First-principles data

SrNiCuSi (space group R3m), (11-20) surface, 6.1 Å film by r2SCAN → surface formation energy 1.24 J/m²
In₂Al₂P₃As (space group No. 156), (112̄0) facet, 10.1 Å thick film by mBEEF → valence band maximum below the vacuum level 5.84 eV
Fe₆Ga (space group No. 166), (0001) facet, 11.4 Å thick film by r2SCAN → surface formation energy 2.88 J/m²
La₂Pt₆PdB (space group No. 166), nickel-on-platinum substitution (Ni_Pt), on 1 of 24 sublattice sites by r2SCAN → density of states N(E) averaged over approximately E_F ± 0.4 eV 0.483 states/eV per atom
Ca₂Pd₃AgSb₄ (space group No. 115) by r2SCAN → density of states N(E) averaged over approximately E_F ± 0.4 eV 0.374 states/eV per atom
Y2PtAl (space group P4/mmm), (110) surface, 12.5 Å film by LDA (remark: doubtful: it includes the strain energy of another functional's geometry) → surface formation energy 1.34 J/m²
SrSn₂ (space group No. 164), zinc-on-tin substitution (Zn_Sn), on 1 of 18 sublattice sites by PBEsol (remark: doubtful) → energy of substitution 0.50 eV
In5P4As (space group I-4), (100) surface, 9.3 Å film by HSE06 → EA 3.26 eV
InGaZnO₄ (space group No. 160), tungsten-on-indium substitution (W_In), on 1 of 4 sublattice sites by r2SCAN+rVV10 → computed largest E_g near the Fermi energy 1.820 eV, computed energy of the lowest unoccupied state relative to the highest occupied state 0.000 eV [lab value: undoped InGaZnO4 (R-3m): band gap 3.27 eV (powder, optical gap)]
Y₃InO (space group No. 194), sulfur-on-oxygen substitution (S_O), on 1 of 6 sublattice sites by PBEsol → density of states N(E) averaged over approximately E_F ± 0.4 eV 0.820 states/eV per atom
TiSn₃S₂Se₆ (space group No. 8), atomically thin sheet, 2-layer stack by r2SCAN+rVV10+SOC (remark: doubtful) → EA 5.90 eV
CrSCl (space group No. 59) by HLE17 → magnetization M 1.00 Bohr magnetons per atom